DFT results

With r²SCAN, we obtain for Co3Mn (P4/mmm) a net magnetic moment μ of 2.26 μB per atom. Experiment gives Co0.75Mn0.25 (alloy, Fm-3m) a saturation moment per atom of 0.5 μB (magnetisation).